We ran r²SCAN on post-titanite CaGe2O5 and found that its mass density is 5.08 g/cc, its ΔE vs. competing phases is -12 meV atom⁻¹ and its E_coh per atom is 5.29 eV atom⁻¹. Experimentally, CaGe2O5 (phase not stated) has a density of 4.86 g/cm³.
When Ta44VB90 (C2/m) is calculated with r²SCAN, the average volume per atom is 9.1 Å3/atom.
We ran r²SCAN on ScHfNb2C4 (R-3m) and found that its modulus of rigidity is 196 GPa and its Young's modulus (Y) is 469 GPa.
When the (10-1) surface of Sc3AsTe (P21/m) is calculated with r²SCAN+rVV10, the surface energy is 0.91 J/m².
When Li2CdSn2 (I41/amd) is calculated with r²SCAN+rVV10, the equilibrium crystal shape (ECS) elongation is 1.23, the flatness of the crystal's equilibrium form is 1, the Wulff area fraction of the main facet family is 38 %, the mean specific surface energy of the Wulff polyhedron is 0.66 J/m², the energy of formation for a particle 5 nanometres in size is -0.177 eV atom⁻¹ and the sphericity of the Wulff shape is 0.95.
When SbTeSe4 (P2/m) (compare: mixture) is calculated with PBEsol against the same mixture relaxed again, the PBEsol energy relative to the mixture of competing phases is 27 meV atom⁻¹.
We ran r²SCAN on Ti3NbIr2 (Cmmm) and found that its bulk modulus K is 208 GPa.
When SrPd4Au8 (I4/mmm) is calculated with RPBE, the RPBE-calculated adsorption energy E_ads for OOH is 3.15 eV.
When Bi3In3S8 (R-3m) is calculated with r²SCAN+rVV10, the average volume per atom is 26.5 Å3/atom.
When interstitial B (B_i) in Ti3Ga2N (P4132) is calculated with r²SCAN, the binding energy of a single interstitial B atom is -2.11 eV, the excess volume of the cell with one added B atom over the pristine cell is 8.7 Å^3 and the total magnetic moment of the cell with one extra B atom relative to the pristine cell is 0.00 μB.
We ran the study of a defect (r²SCAN+rVV10, against HSE06's band edges) on a substitutional vanadium impurity at the Ge site in PdGeS3 (C2/m) and found that its ΔE_f of the defect at midgap under optimal growth conditions for its formation is 0.99 eV.
When Bi6MoO12 (P1) is calculated with HSE06, the calculated min. direct gap is 3.04 eV, the calculated band gap with SOC is 2.52 eV, the mass density is 7.48 g/cc and the ΔE vs. competing phases is 51 meV atom⁻¹.
We ran r²SCAN+U on murdochite-type Ni6MnO8 (Fm-3m) and found that its ΔH_f is -1.37 eV atom⁻¹.
We ran r²SCAN on Cd2SnAs4(101) surface (Pnma) and found that its surface energy is 0.45 J/m².
We ran LDA on AcTe (Fm-3m) and found that its magnetization M is 0.00 μB per atom.
We ran r²SCAN on Ti2FeIrSb2 (I-42d) and found that its modulus of rigidity is 68 GPa and its Young's modulus (Y) is 174 GPa.
When Ag16CuBe7Ge8S32 (I-4) is calculated with r²SCAN, the ΔH_f is -0.50 eV atom⁻¹.
When Li3GdP2(0001) surface (P-3m1) is calculated with r²SCAN, the ionisation energy is 3.00 eV.
We ran r²SCAN+rVV10 on InGa7Sb8(311) surface (F-43m) and found that its surface energy is 0.72 J/m².
When In7Sb24BS48 (Cm) is calculated with HSE06+D3, the calculated band gap with SOC is 1.82 eV, the mass density is 4.53 g/cc and the ΔE vs. competing phases is 118 meV atom⁻¹.
We ran the study of doping limits (r²SCAN+rVV10, against HSE06's band edges) on Ga2TeS2 (I41md) and found that its CBM energy minus n-type Fermi-level pinning energy is 0.41 eV and its p-type doping limit relative to the valence band maximum is 0.09 eV.
When HgRh2S4 (Fd-3m) is calculated with evGW0, the calculated band-gap energy is 1.37 eV.
We ran r²SCAN on Ba2Pd10H (Cmm2) and found that its average volume per atom is 18.2 Å3/atom.
When Zn2PN3 (Cmc21) is calculated with QSGW with the vertex, the QP energy gap at the vertex-corrected QSGW level is 4.88 eV and the minimum vertical gap E_g,dir at the vertex-corrected QSGW level is 5.71 eV. When Zn2PN3 (Cmc21) is measured, the band gap is 3.7 eV (powder, diffuse reflectance).